Calculated properties

When NaNpCO5 [Pmn21, no. 31] is calculated with BEEF-vdW, the net spin moment is 0.25 μ_B/atom.
When the (001) surface of TlTaSe3 [Pnma, no. 62] (22.1 Å film) is calculated with HSE06, the E_surf is 0.07 J/m2.
We ran PBEsol on a neutral C vacancy defect (site 2 of 4) in MoSi3C4 [P1, no. 1] (32-atom cell) (remark: doubtful: the cells may differ in a second way, such as a distortion that only some of them made, so their differences needn't come from the stated change) and found that its near-Fermi-level density of states (DOS, window half-width ≈ 0.4 eV) is 0.295 states/eV per atom.
We ran r2SCAN on a thin film exposing the (110) face of VRu (about 8 Å thick, with Fe for the outermost Ru) (remark: doubtful) and found that its vacuum work function is 4.49 eV.
When a 2D sheet of SiAs is calculated with WC, the calculated max. energy gap near EF is 1.695 eV and the calculated energy separation between the highest filled and lowest empty states is 1.695 eV.
We ran r2SCAN on a neutral In vacancy defect (site 1 of 3) in In3Al3P4As2 [P3m1, no. 156] (36-atom cell) (remark: doubtful) and found that its total magnetization of the cell is 0.486 Bohr magnetons and its largest on-site spin moment is 0.145 Bohr magnetons.
We ran r2SCAN+D3(BJ)-ATM on the (100) surface of TiV2N [P4/nmm, no. 129] (4.5 Å film) and found that its vacuum work function is 3.54 eV.
We ran HSE06 on the (010) surface of SrAuSbSe3 [P21/m, no. 11] (8.0 Å film) and found that its calculated direct band gap is 1.677 eV.
When a S-on-Te substitution in Cd3HgSe2Te2 [Cmm2, no. 35] (1 in 8) is calculated with HSE06, the calculated max. energy gap near EF is 0.908 eV and the calculated energy separation between the highest filled and lowest empty states is 0.908 eV.
We ran r2SCAN on In2SnSe3 [P21/m] and found that its lattice parameter along the a axis is 6.644 Å, its b is 4.204 Å, its lattice parameter c is 12.96 Å and its β (conventional cell) is 97.04 deg.
When PtAuAg2 [Pmm2, no. 25] is calculated with r2SCAN+D3(BJ)-ATM+SOC, the near-Fermi-level density of states (DOS, window half-width ≈ 0.2 eV) is 0.348 states/eV per atom and the average band velocity magnitude at EF is 7.737 10⁵ m/s.
We ran HSE06 on Pb substituting for Ni in NiWO4 [P2/c] (1 in 4) (remark: not the ground state) and found that its calculated max. energy gap near EF is 2.720 eV, its calculated energy separation between the highest filled and lowest empty states is 2.720 eV, its total magnetization of the cell is 6 Bohr magnetons and its largest on-site spin moment is 1.779 Bohr magnetons. As measured, undoped NiWO4 (monoclinic wolframite, P2/c) has a band gap of 3.0 eV (powder, 300 K, optical absorption).